Simulation summary

Formula & Space group & Case & Method & Gibbs free energy relative to the stable Pourbaix phases at 1.23 V and pH 7 [eV atom⁻¹] & Mole fraction of constituent elements other than O and H leached or evolved as gas at 1.23 V, pH 7 [%] & Volume ratio of oxygen-containing solid products to the parent phase at pH 7 and 1.23 V \\
\hline
tetragonal LuCo4B4 & P42212, No. 94 & pH: 7 & a Pourbaix diagram (r²SCAN, with tabulated energies of ions and oxides) & 4.87 & 56 & 1.4 \\